DFT results

PET-OMat-S (machine-learned potential) run on β-Cu2As2O7, uniaxial strain ∥ [001]: +1.6% finished: V/N = 13.4 A^3/atom; vs experiment: unstrained Cu2As2O7 (C2/c): volume = 12.40 Å³/atom (293 K, diffraction)
r2SCAN meta-GGA run on TlSe-type In0.5Ga0.5Se (No. 140), initial symmetry I4/mcm finished: V/N = 26.1 A^3/atom